{"compound": "Sr₁₆PdSn₇O₃₂", "space_group": "P1̄, #2", "method": "r2SCANh", "magnetic moment per atom [μ_B/atom]": 0.00}
{"compound": "Ca₅Ge₃H", "space_group": "I4/mcm, #140", "method": "r2SCAN", "K0 [GPa]": 46}
{"compound": "NaAuCl₄", "space_group": "Cmc2₁, #36", "method": "r2SCAN", "magnetic moment per atom [μ_B/atom]": 0.00}
{"compound": "L10 FePd", "space_group": "P4/mmm", "measured": "ordered moment 3.01 μB (for Fe, extrapolated from room temperature to 0 K, by neutron diffraction); FePd (L1_0, P4/mmm): saturation magnetisation 1.382 T (298 K)", "method": "r2SCAN", "max. atomic moment [μ_B]": 3.26, "saturation magnetic polarisation Js [T]": 1.49, "magnitude of the spin polarization at the Fermi level [%]": 59, "energy gain of the FM state over the most stable alternative spin configuration [meV per magnetic atom]": 88}
{"compound": "ScRhB2", "space_group": "Pnma", "system": "(100) surface", "method": "r2SCAN", "specific surface energy [J/m^2]": 2.58}
{"compound": "RbZr₁₀O₄N₈", "space_group": "P2₁/m, #11", "method": "r2SCAN", "density [g cm⁻³]": 6.18, "ΔE vs. competing phases [meV per atom]": 28, "E_coh per atom [eV per atom]": 6.97, "density of states at the Fermi level [per eV per atom]": 0.14}
{"compound": "Tl₂HoInS₄", "space_group": "R3̄m, #166", "method": "r2SCAN+rVV10", "heat of formation [eV per atom]": -1.22}
{"compound": "Ag₂CdSnSe₂S₂", "space_group": "P2/m, #10", "method": "r2SCAN+rVV10", "volume [Å3/atom]": 20.8}
{"compound": "W2Ni9Pt", "space_group": "I4/mmm", "method": "r2SCAN", "density [g cm⁻³]": 12.96, "ΔE vs. competing phases [meV per atom]": 16, "E_coh per atom [eV per atom]": 5.37, "density of states at the Fermi level [per eV per atom]": 0.44}
{"compound": "Bi₃RhNb₁₁WO₃₆", "space_group": "P1, #1", "method": "r2SCAN", "density [g cm⁻³]": 6.18, "ΔE vs. competing phases [meV per atom]": 47, "E_coh per atom [eV per atom]": 6.23}
{"compound": "GaZrSe", "space_group": "P4/nmm", "method": "r2SCAN", "volume [Å3/atom]": 19.4}
{"compound": "NiThN₂", "space_group": "P4/mmm, #123", "method": "r2SCAN", "magnetic moment per atom [μ_B/atom]": 0.00}
{"compound": "InTaF₆", "space_group": "Ia3̄, #206", "method": "r2SCAN", "flatness of the equilibrium crystal shape": 1, "elongation of the crystal's equilibrium form": 1, "sphericity (Wulff construction)": 0.90}
{"compound": "NiTi₁₁O₂₄", "space_group": "Immm, #71", "method": "r2SCAN+U", "εs": 121.3}
{"compound": "CuAg₃Au₂", "space_group": "C2/m, #12", "system": "(112̄) face", "method": "r2SCAN", "specific surface energy [J/m^2]": 0.96}
{"compound": "MgTi₂O₃", "space_group": "R3̄m, #166", "method": "r2SCAN", "heat of formation [eV per atom]": -2.78}
{"compound": "Ag₉Au₁₇Bi", "space_group": "Imm2, #44", "system": "dilute Bi dopant", "method": "r2SCAN", "enthalpy of solution of the dopant [eV]": 0.74, "dopant solution energy at the solubility limit [eV]": 0.74, "impurity relaxation volume Ω_rel [Å³]": 11.5, "Eb (solute–vacancy) [eV]": 0.28}
{"compound": "cubic antiperovskite Mg₃SbN", "method": "r2SCAN+rVV10", "magnetic moment per atom [μ_B/atom]": 0.00}
{"compound": "Sc₂ZrO₅", "space_group": "C2/c, #15", "method": "r2SCAN", "high-frequency dielectric constant ε∞": 4.36, "frequency of the softest optical mode at the Brillouin-zone center [cm^-1]": 123, "top of the phonon spectrum at Γ with the LO–TO correction applied [cm^-1]": 786}
{"compound": "LaZnSbO", "space_group": "P4/nmm, #129", "system": "(102) face", "method": "r2SCAN", "remark": "on (102), next to La and O", "dissociative adsorption barrier of gas-phase H₂ (r2SCAN) [eV]": 0.67, "r²SCAN barrier height ΔE‡ for dissociating adsorbed H₂ [eV]": 0.76, "r2SCAN saddle-point energy for H₂ dissociation [eV]": 0.67, "DFT-r2SCAN energy of side-by-side H₂ dissociation products [eV]": 0.55}
{"compound": "CsCuUTeSe2", "space_group": "Cmcm", "method": "HSE06", "calculated direct gap Eg^dir [eV]": 1.80}
{"compound": "Ag₁₆PbMg₇Ge₈Se₃₂", "space_group": "P1, #1", "method": "HSEsol", "magnetic moment per atom [μ_B/atom]": 0.00}
{"compound": "LaPaO₄", "space_group": "R3̄m, #166", "method": "PBEsol", "modulus of rigidity (G) [GPa]": 82, "tensile modulus [GPa]": 215}
{"compound": "BaCu₃Si₄O₁₂", "space_group": "C2/m, #12", "method": "r2SCAN+U", "remark": "the magnetic order is undecided", "max. atomic moment [μ_B]": 0.70, "saturation magnetic polarisation Js [T]": 0.15, "energy gain of the FM state over the most stable alternative spin configuration [meV per magnetic atom]": 0.0}